Calculated properties

Formula & Space group & Case & experiment & Method & Result \\
\hline
MoCu intermetallic & P4/mmm, no. 123 & - & - & GGA-PBEsol & cell parameter a 2.562 angstrom; c-axis lattice parameter 4.066 angstrom; volumetric mass density 9.926 g/cm^3; average nearest-neighbour interatomic distance 2.562 angstrom \\
iron nickel germanide FeNiGe & P6₃/mmc, no. 194 & biaxial ε_∥ = +0.8%, (112̄0) plane & unstrained FeNiGe (P63/mmc): a = 4.02, c = 5.08 Å (powder XRD) & GGA-PBE & cell parameter a 4.093 angstrom; c-axis lattice parameter 5.144 angstrom; volumetric mass density 8.417 g/cm^3; average nearest-neighbour interatomic distance 2.423 angstrom; shortest Ni nearest-neighbour distance 2.348 angstrom; maximum first-shell bond length around nickel 2.700 angstrom \\
RuNiCu intermetallic & Fmm2, no. 42 & at 10 gigapascals & - & GGA-PBE & cell parameter a 2.706 angstrom; b 4.224 angstrom; c-axis lattice parameter 12.62 angstrom; volumetric mass density 10.28 g/cm^3; average nearest-neighbour interatomic distance 2.445 angstrom; shortest Ru nearest-neighbour distance 2.492 angstrom \\
B2 PdIn & - & - & a = 3.25 Å (B2) & GGA-PBEsol & cell parameter a 3.244 angstrom; volumetric mass density 10.76 g/cm^3; average nearest-neighbour interatomic distance 2.809 angstrom; shortest In nearest-neighbour distance 2.809 angstrom; maximum first-shell bond length around indium 2.809 angstrom \\
FeCoPt intermetallic & C2/m, no. 12 & biaxial ε_∥ = +2%, (100) plane & - & GGA-PBEsol & cell parameter a 8.524 angstrom; b 2.694 angstrom; c-axis lattice parameter 7.461 angstrom; volumetric mass density 13.31 g/cm^3; average nearest-neighbour interatomic distance 2.554 angstrom; shortest Fe nearest-neighbour distance 2.542 angstrom \\
potassium lead bromide KPbBr₃ & Pm3̄m, no. 221 & at 2 gigapascals & - & GGA-PBE & cell parameter a 5.784 angstrom; volumetric mass density 4.171 g/cm^3; average nearest-neighbour interatomic distance 3.132 angstrom; K-site bond length averaged over the 12 nearest neighbours 4.090 angstrom \\
indium gallium aluminum arsenide In₂GaAl₂As₅ & R3m, no. 160 & - & - & GGA-PBEsol & cell parameter a 4.129 angstrom; c-axis lattice parameter 50.62 angstrom; volumetric mass density 4.851 g/cm^3; average nearest-neighbour interatomic distance 2.487 angstrom; shortest Ga nearest-neighbour distance 2.443 angstrom; maximum first-shell bond length around gallium 2.505 angstrom \\
hexagonal Mg₂Ni & P6₂22, no. 180 & biaxial ε_∥ = -1%, (112̄0) plane & unstrained Mg2Ni (Mg2Ni type, P6222): density = 3.46 g/cm³; unstrained Mg2Ni (hexagonal, P6222): a = 5.19, c = 13.22 Å & GGA-PBEsol & cell parameter a 5.111 angstrom; c-axis lattice parameter 12.94 angstrom; volumetric mass density 3.622 g/cm^3; average nearest-neighbour interatomic distance 2.604 angstrom; shortest Ni nearest-neighbour distance 2.555 angstrom; maximum first-shell bond length around nickel 2.671 angstrom \\
SnGe₃Si₂N₈ & Pm, no. 6 & - & - & DFT-LDA & cell parameter a 7.859 angstrom; b 3.056 angstrom; c-axis lattice parameter 8.015 angstrom; volumetric mass density 4.987 g/cm^3; average nearest-neighbour interatomic distance 1.788 angstrom; interaxial angle β in the conventional cell 119.1 ° \\
potassium lithium tantalum oxide KLiTa₂O₆ & R3, no. 146 & biaxial ε_∥ = -1.5%, (0001) plane & - & GGA-PBEsol & cell parameter a 5.459 angstrom; c-axis lattice parameter 13.97 angstrom; volumetric mass density 6.964 g/cm^3; average nearest-neighbour interatomic distance 2.014 angstrom; shortest O nearest-neighbour distance 1.925 angstrom; maximum first-shell bond length around oxygen 2.148 angstrom \\
Y3InN4 & R-3m & - & - & GGA-PBE & cell parameter a 3.458 angstrom; c-axis lattice parameter 33.15 angstrom; volumetric mass density 6.351 g/cm^3; average nearest-neighbour interatomic distance 2.421 angstrom; shortest Y nearest-neighbour distance 2.403 angstrom; maximum first-shell bond length around yttrium 2.453 angstrom \\
δ′-NbN & P6₃/mmc, no. 194 & uniaxial strain ∥ [0001]: -1% & unstrained NbN (cubic, Fm-3m): density = 8360 kg/m³, or 8.36 g/cm³; unstrained NbN (hexagonal, P63/mmc): a = 2.968, c = 5.548 Å & GGA-PBE & cell parameter a 2.988 angstrom; c-axis lattice parameter 5.508 angstrom; volumetric mass density 8.334 g/cm^3; average nearest-neighbour interatomic distance 2.208 angstrom; shortest N nearest-neighbour distance 2.208 angstrom; maximum first-shell bond length around nitrogen 2.208 angstrom \\
TaMoSe₂Te₂ & P6̄m2, no. 187 & biaxial ε_∥ = +1.2%, (0001) plane & - & rev-vdW-DF2 & cell parameter a 3.504 angstrom; c-axis lattice parameter 13.46 angstrom; volumetric mass density 8.010 g/cm^3; average nearest-neighbour interatomic distance 2.684 angstrom; shortest Ta nearest-neighbour distance 2.781 angstrom; maximum first-shell bond length around tantalum 2.781 angstrom \\
barium hafnium titanium oxide Ba₃HfTi₂O₉ & P4/mmm, no. 123 & at 6 gigapascals & - & GGA-PBEsol & cell parameter a 4.014 angstrom; c-axis lattice parameter 11.95 angstrom; volumetric mass density 7.162 g/cm^3; average nearest-neighbour interatomic distance 2.141 angstrom; shortest O nearest-neighbour distance 1.933 angstrom; maximum first-shell bond length around oxygen 2.089 angstrom \\
copper manganese iron oxide Cu₃MnFe₂O₆ & P1̄, no. 2 & - & - & PBE+U & cell parameter a 2.903 angstrom; b 5.757 angstrom; c-axis lattice parameter 8.087 angstrom \\
HfZr₂CN₂ & P3m1, no. 156 & at 8 gigapascals & - & GGA-PBE & cell parameter a 3.234 angstrom; c-axis lattice parameter 7.901 angstrom; volumetric mass density 9.302 g/cm^3; average nearest-neighbour interatomic distance 2.271 angstrom; shortest N nearest-neighbour distance 2.262 angstrom; maximum first-shell bond length around nitrogen 2.313 angstrom \\